crystal; space group; system; functional; remark; result; observed
Bi2CaS4; #166; -; PBEsol+D3; -; volume 24 Å³ per atom; -
AgYSe2; #12; (010)-plane biaxial strain: +1%; DFT-r2SCAN; -; "energy relative to the unstrained cell 1.253 meV/atom; mean in-plane stress, positive in tension 0.762 GPa"; -
SnGe4; #160; -; BLYP; -; density of states within about 0.2 eV of the Fermi level 0.095 states/eV per atom; -
Sb6O8S; #148; -; SevenNet-0 (machine-learned potential); -; bulk modulus 22 GPa; -
ZnCd3Se4; #121; -; MACE-MPA-0 (machine-learned potential); -; volume 28 Å³ per atom; -
CdNiYSi2; #119; -; DFT-r2SCAN; without LO-TO splitting; top optical phonon 470 cm⁻¹; -
CuScY; #129; -; DFT-PBEsol; -; "density of states within about 0.2 eV of the Fermi level 1.229 states/eV per atom; shear modulus (Hill average) 20.98 GPa; Young's modulus (Hill average) 57.00 GPa; elastic constant C11 82.11 GPa; elastic constant C12 58.75 GPa; elastic constant C13 53.85 GPa"; -
La4Mg3Ga; R-3m; -; DFT-HSE06; -; lowest optical phonon at the zone centre (negative if imaginary) 63.53 cm⁻¹; -
ScHfB4; #191; -; mBEEF; -; volume 10 Å³ per atom; -
Al4ZnAs4S; #160; -; DFT (LDA); -; volume 22 Å³ per atom; -
alpha-Sn; #227; -; DFT-r2SCAN; -; density of states within about 0.2 eV of the Fermi level 0.032 states/eV per atom; -
antifluorite Mg2C; -; (001)-plane biaxial strain: -1.5%; BLYP; -; static permittivity 17; -
NbRu7; P-6m2; -; DFT-PBEsol; -; "elastic constant C33 607.6 GPa; elastic constant C44 96.06 GPa; Poisson's ratio (Hill average) 0.307; longitudinal speed of sound in a polycrystal 6.429 km/s; transverse speed of sound in a polycrystal 3.391 km/s; elastic Debye temperature 470.3 K"; -
Al3As3Si3SeS2; #157; -; r²SCAN+rVV10; -; volume 23 Å³ per atom; -
AuCo2Si2; #127; -; MACE-MPA-0 (machine-learned potential); -; volume 12 Å³ per atom; -
Pd2PtMg3; #123; -; DFT (LDA); doubtful; density of states within about 0.2 eV of the Fermi level 0.231 states/eV per atom; -
beta-AuSe; C2/m; -; r²SCAN+D3(BJ); without LO-TO splitting; top optical phonon 228 cm⁻¹; -
Ti2MgSrN4; #99; -; DSH; -; theoretical band gap 2.0 eV; -
CGe3; #115; -; GFN1-xTB (tight binding); -; "elastic constant C44 50.20 GPa; Poisson's ratio (Hill average) 0.290; Vickers hardness (empirical estimate) 7.045 GPa; longitudinal speed of sound in a polycrystal 5.497 km/s; transverse speed of sound in a polycrystal 2.989 km/s; elastic Debye temperature 376.9 K"; -
Ag2Pt5Pd; #71; uniaxially strained by +1.6% along [001], zero transverse strain; EAM (force field); -; "energy relative to the unstrained cell 3.329 meV/atom; uniaxial stress, positive in tension 4.275 GPa"; -
AuAgK2Te2; #187; -; DFT-PBEsol; -; "elastic constant C33 25.49 GPa; elastic constant C44 10.97 GPa; Poisson's ratio (Hill average) 0.277; longitudinal speed of sound in a polycrystal 2.964 km/s; transverse speed of sound in a polycrystal 1.647 km/s; elastic Debye temperature 174.3 K"; -
NiTi; #129; -; r²SCAN+rVV10; -; volume 13 Å³ per atom; NiTi (P21/m): volume = 13.68 Å³/atom (diffraction)
Mg5InAl; P4/mmm; -; SevenNet-0 (machine-learned potential); -; "shear modulus (Hill average) 9.22 GPa; Young's modulus (Hill average) 25.49 GPa; elastic constant C11 46.60 GPa; elastic constant C12 29.31 GPa; elastic constant C13 32.25 GPa; elastic constant C33 42.68 GPa"; -
cuprite Cu2O; -; under uniaxial strain of -1.5% in the [110] direction; DFT-r2SCAN; -; "density 6.215 g/cm³; mean distance to the nearest neighbour 1.838 Å; shortest distance from Cu to its first shell of neighbours 1.837 Å; longest distance from Cu to its first shell of neighbours 1.839 Å; mean transverse strain 0.702 %"; unstrained Cu2O (Cu2O type, Pn-3m): density = 6.1 g/cm³ (293 K, X-ray density)